Calculated properties

Li6BiSb (Pmmn), 2 + 2 superlattice
functional: DFT (PBEsol)
D_calc: 4.365 g/cm3
avg. NN distance rNN: 2.819 Å
cell length a: 4.648 Å
b lattice parameter: 6.556 Å
c-axis length: 9.297 Å
mean interatomic distance between antimony and its 8 nearest neighbouring atoms: 2.827 Å

Pd3Si (C2/m, monoclinic)
functional: DFT (PBEsol)
D_calc: 10.25 g/cm3
avg. NN distance rNN: 2.396 Å
cell length a: 7.635 Å
b lattice parameter: 7.620 Å
c-axis length: 5.385 Å
angle between the a and c axes of the conventional cell: 134.1 °
experiment: Pd3Si (Pnma): density = 10.118 g/cm³ (X-ray)

LaCoNiGa5 (Imm2, orthorhombic)
functional: DFT (r2SCAN)
D_calc: 7.471 g/cm3
avg. NN distance rNN: 2.438 Å
cell length a: 4.014 Å
b lattice parameter: 6.864 Å
c-axis length: 9.765 Å
mean interatomic distance between cobalt and its 7 nearest neighbouring atoms: 2.417 Å

Ta3NbN2 (P3m1)
functional: DFT (PBEsol)
D_calc: 13.85 g/cm3
avg. NN distance rNN: 2.154 Å
cell length a: 3.093 Å
c-axis length: 9.607 Å
⟨dNN⟩ (Nb site, 3-fold coordination): 2.161 Å

BeCd2SeTe2 (P3m1, trigonal)
functional: DFT (PBEsol)
D_calc: 5.562 g/cm3
avg. NN distance rNN: 2.572 Å
cell length a: 4.272 Å
c-axis length: 10.73 Å
⟨dNN⟩ (Be site, 4-fold coordination): 2.493 Å

Pt8Ni2ZnHg (I4/mmm, tetragonal)
functional: DFT (r2SCAN)
D_calc: 18.23 g/cm3
avg. NN distance rNN: 2.688 Å
cell length a: 3.937 Å
c-axis length: 22.85 Å
mean interatomic distance between zinc and its 12 nearest neighbouring atoms: 2.797 Å
mean interatomic distance between mercury and its 12 nearest neighbouring atoms: 2.797 Å

α-PbO2-type magnesium hydride, Pca2_1 starting structure
functional: DFT (r2SCAN)
D_calc: 1.486 g/cm3
avg. NN distance rNN: 1.903 Å
cell length a: 4.462 Å
b lattice parameter: 5.388 Å
c-axis length: 4.892 Å
minimum pair distance r_min around Mg sites: 1.903 Å
experiment: a = 4.521, b = 5.438, c = 4.934 Å (295 K, powder diffraction, on the paper's own axes); MgH2 (P42/mnm): density = 1.45 g/cm³

Hg4O2TeS (Cm)
functional: DFT (r2SCAN)
D_calc: 9.191 g/cm3
avg. NN distance rNN: 2.312 Å
cell length a: 13.56 Å
b lattice parameter: 3.887 Å
c-axis length: 6.878 Å
mean interatomic distance between sulfur and its 4 nearest neighbouring atoms: 2.637 Å

Ir3Pb2Al (P4/mmm)
functional: DFT (r2SCAN)
D_calc: 16.37 g/cm3
avg. NN distance rNN: 2.776 Å
cell length a: 3.073 Å
c-axis length: 10.94 Å
⟨dNN⟩ (Pb site, 8-fold coordination): 2.958 Å

cubic dicalcium stannide, uniaxial strain ∥ [001]: -1%
functional: DFT (r2SCAN)
D_calc: 3.086 g/cm3
avg. NN distance rNN: 3.263 Å
shortest Ca–neighbor distance in the first coordination shell: 3.263 Å
largest Ca–ligand distance in the first coordination shell: 3.263 Å
average strain perpendicular to the loading direction: 0.179 %
experiment: unstrained Ca2Sn (Pnma): density = 3.47 g/cm³ (single crystal, 273 K)

CaMn2Si2N (I4/mmm)
functional: DFT (r2SCAN)
remark: not the ground state
D_calc: 4.114 g/cm3
avg. NN distance rNN: 2.090 Å
cell length a: 3.746 Å
c-axis length: 12.66 Å
⟨dNN⟩ (Mn site, 4-fold coordination): 2.366 Å

Rh3CuIn4 (P4/mmm, tetragonal)
functional: DFT (r2SCAN)
D_calc: 10.48 g/cm3
avg. NN distance rNN: 2.774 Å
cell length a: 3.194 Å
c-axis length: 12.91 Å
⟨dNN⟩ (In site, 8-fold coordination): 2.776 Å

HfV3Ru4 (P4/mmm, tetragonal)
functional: DFT (PBEsol)
D_calc: 10.88 g/cm3
avg. NN distance rNN: 2.602 Å
cell length a: 4.263 Å
c-axis length: 6.177 Å
⟨dNN⟩ (Hf site, 8-fold coordination): 2.697 Å

Ba2InRh3O8 (R3m, rhombohedral)
functional: hybrid DFT (HSE06)
D_calc: 6.535 g/cm3
avg. NN distance rNN: 2.125 Å
cell length a: 6.312 Å
c-axis length: 18.25 Å
mean interatomic distance between barium and its 4 nearest neighbouring atoms: 2.583 Å

NaLiTeO4 (I-4), +1.6% uniaxial strain along [110]
functional: hybrid DFT (HSE06)
D_calc: 3.170 g/cm3
avg. NN distance rNN: 1.915 Å
shortest Te–neighbor distance in the first coordination shell: 1.811 Å
largest Te–ligand distance in the first coordination shell: 1.811 Å
average strain perpendicular to the loading direction: -0.677 %

ScAs3Se4Te2 (Cm, monoclinic)
functional: r2SCAN+D3(BJ)
D_calc: 5.351 g/cm3
avg. NN distance rNN: 2.555 Å
cell length a: 19.86 Å
b lattice parameter: 3.839 Å
c-axis length: 6.897 Å
angle between the a and c axes of the conventional cell: 96.99 °